DFT results

hexagonal UPd2Sn3 in #191 by PET-OMat-S (machine-learned potential) (remark: not the ground state) => incompressibility 81 GPa
Na2O in Fd-3m, +1% biaxial strain in the (111) plane by HSE => theoretical minimum direct band gap 2.356 eV, strain energy 0.516 meV/atom, mean biaxial stress (tension positive) 0.205 GPa
tetragonal Cd5Se4Te in #139, lattice parameters set to Sn5Se4Te values by WC => theoretical E_gap 0.00 eV [lab value: CdSe0.8Te0.2 (alloy, P63mc): band gap = 1.56 eV (film, optical absorption)]
monoclinic MgCuInTe3 in #8 by r²SCAN => Debye temperature (elastic) 197.3 K